First-principles data

| Crystal | Space group | Case | experiment | Method | Remark | V/N [A^3/atom] |
|---|---|---|---|---|---|---|
| tetragonal ScInAl2N4 | P-4m2, No. 115 | +0.8% biaxial strain in the (001) plane | - | GGA-PBEsol | - | 12.6 |
| rhombohedral InGa3Te2Se2 | R3m, No. 160 | +1% biaxial strain in the (0001) plane | - | HSE06+D3(BJ) | - | 27.5 |
| cubic Ca3GaO | Pm-3m, No. 221 | +0.8% biaxial strain in the (001) plane | - | TM | doubtful: the k-mesh, or the interpolation on it, may be too coarse | 21.9 |
| triclinic KSnS3 | P-1, No. 2 | - | - | r2SCAN+D3(BJ)-ATM | - | 26.6 |
| trigonal RbInAsH | P3m1, No. 156 | - | - | r²SCAN | - | 26.3 |
| Y2CF2 | P-3m1 | - | - | GGA-PBEsol | - | 14.4 |
| Sr4Sb3AsH4 | Cm | - | - | r²SCAN | - | 25.5 |
| rhombohedral In2Al5N4As3 | R3m, No. 160 | - | - | GAM | - | 16.9 |
| cubic HfIn3N4 | Pm-3m, No. 221 | - | - | GGA-PBEsol | - | 12.6 |
| PtGe4S2Se3 | R3m | - | - | HSE | - | 20.1 |
| orthorhombic Nb5Ir | Cmmm, No. 65 | - | - | GGA-PBEsol | - | 16.8 |
| tetragonal HgTe | P42/mnm, No. 136 | +1% biaxial strain in the (001) plane | unstrained HgTe (F-43m): volume = 33.70 Å³/atom (diffraction) | r²SCAN | - | 38.0 |